HfNi₂Si₃ (#115)
functional: SevenNet-l3i5 (machine-learned potential)
elastic constant C44: 31.13 GPa
Poisson's ratio (Hill average): 0.399
longitudinal speed of sound in a polycrystal: 5.356 km/s
transverse speed of sound in a polycrystal: 2.198 km/s
elastic Debye temperature: 301.2 K

TiRu₂Ge (#123)
functional: DFT (r2SCAN)
elastic constant C44: 118.8 GPa
Poisson's ratio (Hill average): 0.288
longitudinal speed of sound in a polycrystal: 6.467 km/s
transverse speed of sound in a polycrystal: 3.530 km/s
elastic Debye temperature: 488.0 K
lab value: TiRu2Ge (Fm-3m): Debye temperature 487 K (polycrystal, calorimetric, low-temperature heat capacity)

KLuO₂ (#194)
functional: SevenNet-0 (machine-learned potential)
elastic constant C44: 30.63 GPa
Poisson's ratio (Hill average): 0.268
longitudinal speed of sound in a polycrystal: 4.867 km/s
transverse speed of sound in a polycrystal: 2.740 km/s
elastic Debye temperature: 364.3 K

NaBiS₂ (#160)
functional: PET-OMAD-S (machine-learned potential)
elastic constant C44: 8.23 GPa
Poisson's ratio (Hill average): 0.317
longitudinal speed of sound in a polycrystal: 3.487 km/s
transverse speed of sound in a polycrystal: 1.804 km/s
elastic Debye temperature: 208.4 K

LiYPdGe (#216)
functional: DFT-PBEsol
elastic constant C44: 56.72 GPa
Poisson's ratio (Hill average): 0.308
longitudinal speed of sound in a polycrystal: 4.760 km/s
transverse speed of sound in a polycrystal: 2.506 km/s
elastic Debye temperature: 326.4 K

Sr₂Sn (#225)
functional: DFT-PBEsol
elastic constant C44: 13.70 GPa
Poisson's ratio (Hill average): 0.249
longitudinal speed of sound in a polycrystal: 3.515 km/s
transverse speed of sound in a polycrystal: 2.033 km/s
elastic Debye temperature: 194.4 K

ordered Mg₀.₅Hg₀.₅S (#166)
functional: DFT-PBEsol
elastic constant C44: -0.53 GPa

Y₄C₂SbAs (#187)
functional: PET-OMat-S (machine-learned potential)
elastic constant C44: 47.60 GPa
Poisson's ratio (Hill average): 0.294
longitudinal speed of sound in a polycrystal: 4.977 km/s
transverse speed of sound in a polycrystal: 2.690 km/s
elastic Debye temperature: 322.6 K

RuCu₂Ag (#156)
functional: MACE-MPA-0 (machine-learned potential)
elastic constant C44: 42.11 GPa
Poisson's ratio (Hill average): 0.339
longitudinal speed of sound in a polycrystal: 4.623 km/s
transverse speed of sound in a polycrystal: 2.280 km/s
elastic Debye temperature: 315.5 K

Rh₂CuAl₄ (#123)
functional: PET-MAD-S 1.6 (machine-learned potential)
elastic constant C44: 66.33 GPa
Poisson's ratio (Hill average): 0.338
longitudinal speed of sound in a polycrystal: 5.790 km/s
transverse speed of sound in a polycrystal: 2.864 km/s
elastic Debye temperature: 391.8 K

HfV₃Al₂C₂ (#156)
functional: PET-OMat-S (machine-learned potential)
elastic constant C44: 120.1 GPa
Poisson's ratio (Hill average): 0.210
longitudinal speed of sound in a polycrystal: 6.649 km/s
transverse speed of sound in a polycrystal: 4.027 km/s
elastic Debye temperature: 560.5 K

ScRh₂Ag (#123)
functional: PET-OMat-S (machine-learned potential)
elastic constant C44: 76.33 GPa
Poisson's ratio (Hill average): 0.324
longitudinal speed of sound in a polycrystal: 4.851 km/s
transverse speed of sound in a polycrystal: 2.474 km/s
elastic Debye temperature: 327.2 K

CsNaCrCl6 (P312)
functional: DFT-PBEsol
elastic constant C44: 6.00 GPa
largest spin moment on one atom: 1.981 μB

ordered CaAuAs₀.₅P₀.₅ (#156)
functional: DFT (r2SCAN)
remark: doubtful
elastic constant C44: 26.81 GPa
Poisson's ratio (Hill average): 0.289
longitudinal speed of sound in a polycrystal: 4.038 km/s
transverse speed of sound in a polycrystal: 2.201 km/s
elastic Debye temperature: 262.4 K

Hf₂Cr₃Pt (#166)
functional: PET-OMat-S (machine-learned potential)
elastic constant C44: 85.11 GPa
Poisson's ratio (Hill average): 0.310
longitudinal speed of sound in a polycrystal: 4.663 km/s
transverse speed of sound in a polycrystal: 2.445 km/s
elastic Debye temperature: 327.3 K

ZrV₂C₂ (#166)
functional: SevenNet-0 (machine-learned potential)
elastic constant C44: 101.3 GPa
Poisson's ratio (Hill average): 0.294
longitudinal speed of sound in a polycrystal: 7.196 km/s
transverse speed of sound in a polycrystal: 3.885 km/s
elastic Debye temperature: 561.5 K